Computed values

At the DFT-HSE06 level, LuAgTe2 (space group P-3m1) shows a computed least direct gap of 2.00 eV, a computed band gap with spin-orbit coupling of 0.92 eV and a computed least direct gap with spin-orbit coupling of 1.80 eV.
At the DFT-HSE06 level, Mn₃O₅ (space group P-1) shows a computed least direct gap of 0.21 eV.
At the DFT-HSE06 level, K₂BaPaTe₄ (space group P2/m) shows a computed least direct gap of 2.03 eV.
According to DFT-HSE06, C₁₅H₁₂Cl₂O₂ (space group P-1) has a computed least direct gap of 4.73 eV and a computed band gap with spin-orbit coupling of 4.69 eV.
According to DFT-HSE06, Ba6RhAs2Br3 (space group C2/m) has a computed least direct gap of 2.01 eV and a computed band gap with spin-orbit coupling of 1.99 eV.
At the DFT-HSE06 level, Nd₂Mo₄O₁₅ (space group P-1) (remark: 4f levels left out) shows a computed least direct gap of 4.54 eV.
According to DFT-HSE06, ordered In₀.₅Al₀.₅Sb (space group P-4m2) has a computed least direct gap of 1.27 eV, a computed band gap with spin-orbit coupling of 1.03 eV and a computed least direct gap with spin-orbit coupling of 1.03 eV.
At the DFT-HSE06 level, FeGe2O4 (space group Imma) shows a computed least direct gap of 2.15 eV.
At the DFT-HSE06 level, Ca₃GaAs₃ (space group Cmce) shows a computed least direct gap of 1.03 eV and a computed band gap with spin-orbit coupling of 0.96 eV.
At the DFT-HSE06 level, Cm₅Tc₂O₁₂ (space group C2/m) shows a computed least direct gap of 1.21 eV.
At the DFT-HSE06 level, K₃PmSm₂Se₆ (space group C2/m) (remark: 4f levels left out) shows a computed least direct gap of 3.10 eV.
At the DFT-HSE06 level, KCuFeCl₅ (space group C2/c) shows a computed least direct gap of 0.94 eV.
According to r²SCAN+rVV10, CuC₆N₂H₄SCl (space group Ima2) has a computed least direct gap of 0.84 eV.
At the r²SCAN+rVV10 level, C₁₈H₈O₂S₂ (space group P2₁/c) shows a computed least direct gap of 1.60 eV.
At the DFT-HSE06 level, SnGe₂O₄ (space group P4₂/mbc) shows a computed least direct gap of 2.68 eV, a computed band gap with spin-orbit coupling of 2.63 eV and a computed least direct gap with spin-orbit coupling of 2.67 eV.
According to r²SCAN+U, FeAmO₃ (space group Pnma) has a computed least direct gap of 0.44 eV and a computed band gap with spin-orbit coupling of 0.23 eV.
At the DFT-HSE06 level, Tl₂OsF₆ (space group P-3m1) shows a computed least direct gap of 2.22 eV.
At the DFT-HSE06 level, Ce₂MnO₂Te₂ (space group C2/m) shows a computed least direct gap of 2.00 eV.
According to r²SCAN+rVV10, RbCu₂RhCl₈ (space group P-3) has a computed least direct gap of 0.29 eV.
At the DFT-HSE06 level, TlAuH2F8 (space group P-1) shows a computed least direct gap of 2.39 eV, a computed band gap with spin-orbit coupling of 2.03 eV and a computed least direct gap with spin-orbit coupling of 2.29 eV.
According to DFT-HSE06, KUS₃ (space group Pm-3m) has a computed least direct gap of 1.60 eV.
According to DFT-r2SCAN, CsSrVO4 (space group P21/m) has a computed least direct gap of 4.47 eV.
According to DFT-HSE06, ordered Hg₀.₇₅Cd₀.₂₅F₂ (space group Pm-3m) has a computed least direct gap of 3.30 eV, a computed band gap with spin-orbit coupling of 2.94 eV and a computed least direct gap with spin-orbit coupling of 2.94 eV.
At the DFT-HSE06 level, CuAu-ordered CuAlSe2 (space group P-4m2) shows a computed least direct gap of 2.14 eV and a computed band gap with spin-orbit coupling of 2.08 eV. Experiment gives CuAlSe2 (I-42d) a band gap of 2.61 eV (diffuse reflectance). Experiment gives CuAlSe2 (chalcopyrite, I-42d) a band gap of 2.67 eV (298 K).